First-principles data

Co (Fm-3m) | DFT-PBEsol | total magnetic moment per atom: 1.62 Bohr magnetons per atom; vs expt.: saturation moment per atom = 1.7 μB (fcc, bulk phase value)
HfVO4 (100) (P21), film 4.8 angstroms in thickness | PBEsol+U | total magnetic moment per atom: 0.17 Bohr magnetons per atom
bcc Fe (Im-3m) | DFT (LDA) | total magnetic moment per atom: 2.09 Bohr magnetons per atom; vs expt.: saturation moment per atom = 2.22 μB (bulk)
Cr2CN (P-3m1) | DFT-PBE | total magnetic moment per atom: 0.25 Bohr magnetons per atom
L10 FePt (110), film 11.4 angstroms in thickness | DFT (LDA) | total magnetic moment per atom: 1.58 Bohr magnetons per atom
VGeSn (010) (Fdd2), film 11.2 angstroms in thickness | DFT-PBE | total magnetic moment per atom: 0.23 Bohr magnetons per atom
CoAg3 (Pm-3m) | DFT-PBE (remark: not the ground state) | total magnetic moment per atom: 0.43 Bohr magnetons per atom
Mn4S5O3 (Pm) | DFT-PBE (remark: not the ground state) | total magnetic moment per atom: 0.95 Bohr magnetons per atom
LiFe6Ge4 (R-3m) | DFT-PBE | total magnetic moment per atom: 1.03 Bohr magnetons per atom
L12 Ni3Fe (Pm-3m) | DFT (LDA) | total magnetic moment per atom: 1.17 Bohr magnetons per atom; vs expt.: saturation moment per atom = 1.183 μB (magnetic induction)
VSn2S6 (C2/m), sheet, 2-layer-thick film | PBE+D3(BJ) | total magnetic moment per atom: 0.11 Bohr magnetons per atom
Co2PdNi (110) (Pmmm), film 4.2 angstroms in thickness | DFT (r2SCAN) | total magnetic moment per atom: 1.28 Bohr magnetons per atom
D03 Fe3Si (110), film 7.8 angstroms in thickness | DFT (LDA) | total magnetic moment per atom: 1.35 Bohr magnetons per atom
VWO4 (Pc) | DFT (r2SCAN) | total magnetic moment per atom: 0.17 Bohr magnetons per atom
AlCu, (100) film, ~11 Å thick, outermost Al replaced by Ti | DFT-PBEsol | total magnetic moment per atom: 0.23 Bohr magnetons per atom
GdNiSi (100) (P4/nmm), film 6.0 angstroms in thickness | DFT-PBEsol | total magnetic moment per atom: 2.41 Bohr magnetons per atom
FeCo3PtNi3 (P-4m2) | DFT-PBE | total magnetic moment per atom: 1.21 Bohr magnetons per atom
LiFeAs (100) (P4/nmm), film 5.7 angstroms in thickness | DFT (r2SCAN) | total magnetic moment per atom: 0.89 Bohr magnetons per atom
CrAsBr (P3m1) | rev-vdW-DF2 | total magnetic moment per atom: 0.68 Bohr magnetons per atom
VCrO2Cl2 (Pmm2), sheet, 1L nanosheet | rev-vdW-DF2 | total magnetic moment per atom: 0.83 Bohr magnetons per atom
TiVO3 (R3c) | DFT (LDA) | total magnetic moment per atom: 0.26 Bohr magnetons per atom
TiVO4 (100) (I-4m2), film 5.7 angstroms in thickness | DFT (r2SCAN) | total magnetic moment per atom: 0.17 Bohr magnetons per atom
TiAu3 (I4/mmm), (100) surface, 4.3 Å film | DFT-PBEsol | total magnetic moment per atom: 0.17 Bohr magnetons per atom
RhCo (P-6m2), (11-20) surface, 6.6 Å film | DFT-PBE | total magnetic moment per atom: 1.39 Bohr magnetons per atom